Calculated properties

When In2O3 [#194] is calculated with DFT-PBEsol, the cell volume per atom is 13.4 Å3/atom. In experiments on In2O3 (R-3c), the volume is 12.61 Å³/atom (diffraction). When substitutional Au on the Ag site in Co3Ag [#187] (1/9 substitution) is calculated with DFT-PBEsol, the energy of substitution is -0.20 eV. We ran MGGAC on Ni2CuAl [#119] and found that its DOS within ~0.2 eV of E_F is 0.474 states/eV per atom and its average Fermi velocity is 5.177 10⁵ m/s. We ran rev-vdW-DF2 on TaCr2S6 [#162] and found that its cell volume per atom is 18.2 Å3/atom. We ran DFT-r2SCAN on TiCuSn4 [P4/mcc] and found that its cell volume per atom is 21.0 Å3/atom. We ran DFT-r2SCAN on the (11-20) surface plane of CsMnBiCl6 [#149] (thickness t = 13.7 Å) and found that its largest local magnetic moment (spin contribution) is 4.544 Bohr magnetons. We ran PBEsol+DMFT on a (110) film of Co2Pt (about 7 Å thick ({100} on the underlying cubic axes), with Fe for the outermost Co) and found that its largest persistent d-electron local moment in the paramagnet is 2.679 Bohr magnetons and its largest equal-time local magnetic moment of any d shell is 2.868 Bohr magnetons. When the (100) surface plane of FrTl2Cl3 [#139] (thickness t = 9.4 Å) is calculated with DFT-PBEsol, the electron affinity (EA) is 1.92 eV. We ran r2SCAN+rVV10 on the (0001) surface plane of Co2Pt3Ni [#164] (thickness t = 6.4 Å) and found that its calculated band gap is 0.00 eV. When the (001) surface plane of KLiO [#64] (thickness t = 6.4 Å) is calculated with HSEsol, the calculated smallest direct gap is 3.047 eV. When the (110) surface plane of rutile MoO2 (thickness t = 6.5 Å) is calculated with PBEsol+DMFT, the largest persistent d-electron local moment in the paramagnet is 2.135 Bohr magnetons and the largest equal-time local magnetic moment of any d shell is 2.499 Bohr magnetons. When substitutional Pb on the Mg site in BaMgCu2 [#166] (1/8 substitution) is calculated with r2SCAN+rVV10, the energy of substitution is -0.45 eV. When CaMnF5 [#15] is calculated with DFT-PBEsol (remark: not the ground state), the largest local magnetic moment (spin contribution) is 3.310 Bohr magnetons. When the (010) surface plane of Ti2WCo3Ge3 [#38] (thickness t = 10.5 Å) is calculated with MACE-MPA-0 (machine-learned potential), the surface formation energy is 2.24 J m-2. When a (110)-oriented film of LaY4Au5 (thickness ≈ 10 Å) is calculated with DFT-r2SCAN, the WF is 3.23 eV. When BaCo2S3 [#63] is calculated with DFT-PBEsol, the DOS within ~0.4 eV of E_F is 0.760 states/eV per atom, the spin polarization near the Fermi level is 3.63 % and the largest local magnetic moment (spin contribution) is 0.793 Bohr magnetons. We ran DFT-r2SCAN on substitutional Hf on the Lu site in Lu2Ti2O7 [#12] (1/6 substitution) and found that its total magnetization of the cell is 1 Bohr magnetons and its largest local magnetic moment (spin contribution) is 0.297 Bohr magnetons. We ran rSCAN on a neutral O interstitial in AlB4N5 [I-4] (30-atom cell) and found that its calculated maximum bandgap in the neighbourhood of the Fermi energy is 4.481 eV and its calculated energy separation between the highest filled and lowest empty states is 4.481 eV. When Sr2SbNO3 [Cmcm] is calculated with MACE-MPA-0 (machine-learned potential), the Debye temperature from elastic wave velocities is 439.7 K. We ran DFT-PBEsol on the (10-10) surface plane of Co2Ag [#164] (thickness t = 9.1 Å) and found that its WF is 4.83 eV. When the (110) surface plane of K2OsBr6 [#12] (thickness t = 17.6 Å) is calculated with DFT-HSE06, the mean nearest-neighbour (NN) spacing is 2.688 angstrom, the film thickness measured between the outermost atomic centers is 15.15 angstrom and the minimum interatomic distance is 2.452 angstrom. We ran PET-OMAD-S (machine-learned potential) on TaTi2NbAl4 [I4/mmm] and found that its bulk modulus B_0 is 127 GPa. When the (100) surface of InMnF3 [Ama2] (4.1 Å film) is calculated with HSEsol (remark: not the ground state), the largest local magnetic moment (spin contribution) is 4.249 Bohr magnetons. When ZnN6 [#1] is calculated with HISS, the calculated maximum bandgap in the neighbourhood of the Fermi energy is 5.890 eV and the calculated energy separation between the highest filled and lowest empty states is 5.890 eV.